Computed values

When Ti2PbBaO6 (space group R3m) is calculated with r2SCAN, the calculated E_gap is 2.83 eV.
We ran HSE06@PBE on SnZn2GeO6 (space group R3) ((0001) plane strained biaxially by -1%) and found that its calculated E_gap is 3.51 eV.
We ran HSE06 on thallium gallium disulfide (TlGaS2) (space group P-6m2) and found that its calculated E_gap is 1.01 eV. Experimentally, TlGaS2 (C2/c) has a band gap of 2.45 eV (direct).
When NbTaLi2O6 (space group R3) ((0001) plane strained biaxially by -1.2%) is calculated with HSE06, the calculated E_gap is 5.05 eV.
When beta-germanium nitride (space group P6_3/m) is calculated with HSE06@PBE, the calculated E_gap is 3.14 eV.
We ran GW (G0W0 from PBEsol) on GaSc2N3 (space group I4/mmm) (uniaxially strained by -3.6% along [001]) and found that its calculated E_gap is 1.38 eV.
We ran LDA on Al2B3N4P (space group Cm) (at 4.5 gigapascals) and found that its calculated E_gap is 0.00 eV.
We ran PBE on fluorite-type strontium chloride ((001) in-plane biaxial strain of +2%, no out-of-plane cell relaxation) and found that its calculated E_gap is 5.00 eV. As measured, unstrained SrCl2 (Fm-3m) has a band gap of 7.5 eV (Cl K and L2).
When SiGe (space group I-4m2) (+3% uniaxial strain along [110], other dimensions held) is calculated with PBEsol, the calculated E_gap is 0.26 eV. Experiment gives Si0.5Ge0.5 (alloy, amorphous) an optical gap of 1.45 eV (film, hydrogenated a-Si,Ge:H, about 50 at.% Ge, glow discharge, Tauc plot).
When AlGaIn2N4 (space group P3m1) ((0001) plane strained biaxially by +0.8%) is calculated with HSE06@PBE, the calculated E_gap is 1.53 eV.
When SZO (SrZrO3) (space group P4mm) is calculated with HSE06@PBE, the calculated E_gap is 5.29 eV.
When zhangpeishanite (BaFCl) (uniaxially strained by -0.5% along [110]) is calculated with PBE, the calculated E_gap is 5.46 eV.
When lead metastannate (PbSnO3) (space group Amm2) is calculated with HSE06@PBE, the calculated E_gap is 2.08 eV. When PbSnO3 (Fd-3m) is measured, the band gap is 2.8 eV (powder, UV-vis diffuse reflectance).
We ran PBE on Al5PtCo2Ru2 (space group P4mm) (uniaxially strained by +1.2% along [001]) and found that its calculated E_gap is 0.00 eV.
We ran BLYP on NiLiCaP2 (space group I-4m2) and found that its calculated E_gap is 0.00 eV.
We ran PBEsol on Ni6PtFe (space group P4/mmm) (uniaxially strained by +1% along [100]) and found that its calculated E_gap is 0.00 eV.
We ran HSEsol on a sheet of CdI2 (+1% biaxial strain in its plane) and found that its calculated E_gap is 3.48 eV.
When cubic BaSnO3 (space group Pm-3m) is calculated with PBE0@PBE, the calculated E_gap is 2.68 eV. Measurements on it find a band gap of 2.95 eV (cubic perovskite, single crystal, optical transmission).
When ordered Ba0.5Ca0.5O (space group P-6m2) is calculated with GW (G0W0 from PBE), the calculated E_gap is 4.01 eV.
We ran HSE06 on ordered Sc0.5Ga0.5N (space group P3m1) and found that its calculated E_gap is 3.48 eV.
We ran PBE on PbHgS2 (space group P3m1) and found that its calculated E_gap is 0.61 eV.
We ran HSE06@PBE on tin(II) bromide (SnBr2) (space group P4_2/mnm) and found that its calculated E_gap is 2.13 eV. Measurements on SnBr2 (Pnma) find a band gap of 3.4 eV (powder, 300 K, diffuse reflectance).
We ran GW (G0W0 from PBE) on C (space group Fd-3m) and found that its calculated E_gap is 5.44 eV. In experiments on it, the band gap is 5.5 eV (diamond).
We ran HSE06@PBE on MoW3Se4Te4 (space group Pm) (+2.4% strain along the [100] axis, no transverse cell relaxation) and found that its calculated E_gap is 1.26 eV.